Sr3MnN3 (P63/m): theory against experiment

Lattice constant a. Calculations give 7.631 Å with DFT-r2SCAN and 7.596 Å with DFT-PBEsol. Measurements give 7.642 Å.

Lattice constant c. Calculations give 5.261 Å with DFT-r2SCAN and 5.183 Å with DFT-PBEsol. Experiment gives 5.298 Å.